First-principles data

The (110) surface plane of ordered Sc0.5In0.5N (space group P4/mmm) (11.4 Å slab) was studied in PBE0, where its calculated lowest direct bandgap equals 2.301 eV.
Within PBEsol, K4HgP2 (space group R-3m) ((0001) biaxial strain, ε_∥ = +0.8%) is found to have a lattice parameter a of 5.654 angstrom and a unit-cell parameter c of 26.81 angstrom. Measurements on unstrained K4HgP2 (R-3m) find a = 5.671, c = 26.977 Å (diffraction).
The (11-20) surface plane of Al3P2As (space group P3m1) (9.9 Å slab) was studied in HSE06, where its calculated E_gap equals 1.60 eV.
O substituting for N in zinc-blende GaN (space group F-43m) (1 in 16) was studied in PBE (remark: doubtful), where its net spin magnetic moment per cell equals 0.297 μ_B and its max. atomic spin moment m_s equals 0.009 μ_B.
Within HSE06@PBE, the (001) surface plane of ordered Ge0.5Si0.5O2 (space group P2_1) (7.0 Å slab) is found to have a calculated lowest direct bandgap of 4.859 eV.
The (10-10) surface of wurtzite InP (space group P63mc) (3.6 Å film) was studied in PBEsol, where its CBM depth below vacuum equals 3.49 eV. Experimentally, InP (F-43m) has an electron affinity of 4.4 eV (300 K).
HfReS2Se2 (space group P-6m2) was studied in PBE+D3(BJ), where its D(E) averaged from about 0.4 eV below to about 0.4 eV above E_F equals 0.417 states/eV per atom.
Within WC, the (110) surface plane of half-Heusler titanium cobalt antimonide (space group F-43m) (12.5 Å slab) is found to have an ionization potential (IP) of 4.38 eV.